| Compound | Symmetry | System | experiment | Functional | Theoretical widest gap in the density of states around E_F [eV] | Theoretical occupied-unoccupied gap [eV] |
|---|---|---|---|---|---|---|
| rhombohedral Bi2Se3 | R-3m | Ga substituting for Bi, 1 in 14 | undoped Bi2Se3 (trigonal layered, R-3m): band gap 0.2 eV (optical measurement) | rVV10 | 0.441 | 0.441 |
| orthorhombic As₅Ga₆Sb | Pmm2, No. 25 | - | - | hybrid DFT (HSE06) | 0.937 | 0.937 |